{"compound": "Ge2N2O", "space_group": "Cmc21", "method": "HSE06@PBE", "calculated band gap [eV]": 4.00}
{"compound": "In6As5N", "space_group": "P31m", "system": "+2.4% biaxial strain in the (0001) plane", "method": "r2SCAN", "lattice constant a [Å]": 7.401, "lattice constant c [Å]": 6.761, "density [g/cm³]": 5.579, "mean distance to the nearest neighbour [Å]": 2.467, "shortest distance from N to its first shell of neighbours [Å]": 2.204, "longest distance from N to its first shell of neighbours [Å]": 2.244}
{"compound": "nickel diantimonide (NiSb2)", "space_group": "Pnnm", "system": "+0.8% biaxial strain in the (010) plane", "method": "PBEsol", "density of states within about 0.2 eV of the Fermi level [states/eV per atom]": 0.412, "energy relative to the unstrained cell [meV/atom]": 1.588, "mean in-plane stress, positive in tension [GPa]": 1.545}
{"compound": "MoRu2Al", "space_group": "Fm-3m", "system": "at 6 GPa", "method": "revPBE", "density of states within about 0.2 eV of the Fermi level [states/eV per atom]": 0.935, "mean Fermi velocity [10⁵ m/s]": 2.424}
{"compound": "Ag4In2SnSb", "space_group": "Pmm2", "method": "LDA", "density of states within about 0.2 eV of the Fermi level [states/eV per atom]": 0.387}
{"compound": "tetragonal hafnium oxide", "method": "SevenNet-l3i5 (machine-learned potential)", "volume [Å³/atom]": 11.3, "measured": "HfO2 (P21/c): volume = 11.53 Å³/atom (diffraction)"}
{"compound": "B2 CoGa", "method": "PBEsol", "volume [Å³/atom]": 11.5, "measured": "volume = 11.98 Å³/atom (diffraction)"}
{"compound": "willemite-II Si3N4", "space_group": "I-43d", "system": "-1.5% biaxial strain in the (001) plane", "method": "PBEsol", "calculated band gap [eV]": 3.92, "measured": "unstrained Si3N4 (amorphous): band gap = 5.0 eV (stoichiometric)"}
{"compound": "In2TeSe", "space_group": "R3m", "method": "PBE+D3(BJ)", "lattice constant a [Å]": 4.190, "lattice constant c [Å]": 25.45, "density [g/cm³]": 5.615, "mean distance to the nearest neighbour [Å]": 2.756}
{"compound": "ScAlO3", "space_group": "R3c", "method": "LDA", "volume [Å³/atom]": 9.4, "measured": "ScAlO3 (Pnma): volume = 9.30 Å³/atom (diffraction)"}
{"compound": "Sm", "space_group": "P63/mmc", "method": "PBEsol", "density of states within about 0.2 eV of the Fermi level [states/eV per atom]": 8.132, "mean Fermi velocity [10⁵ m/s]": 0.625, "spin polarisation near the Fermi level [%]": 85.48, "largest spin moment on one atom [μB]": 5.825, "measured": "Sm (rhombohedral, R-3m): ordered moment = 0.1 μB (for Sm)"}
{"compound": "AuInTe2", "space_group": "R-3m", "method": "PBE", "energy of formation [eV/atom]": -0.25}